Calculated properties

GGA-PBEsol run on B2 BeRh finished: volume = 10.4 Å³ per atom
GGA-PBEsol run on Cu3NbS4 in I-42m finished: volume = 18.1 Å³ per atom [experiment: Cu3NbS4 (P-43m): volume = 20.80 Å³/atom (294 K, diffraction)]
GGA-PBEsol run on B₂NAs in P4̄m2 finished: volume = 9.5 Å³ per atom
CHGNet 0.3.0 (machine-learned potential) run on rocksalt tantalum(IV) carbide, at 8 GPa finished: volume = 10.9 Å³ per atom [experiment: TaC (Fm-3m) at ambient pressure: volume = 11.04 Å³/atom (diffraction)]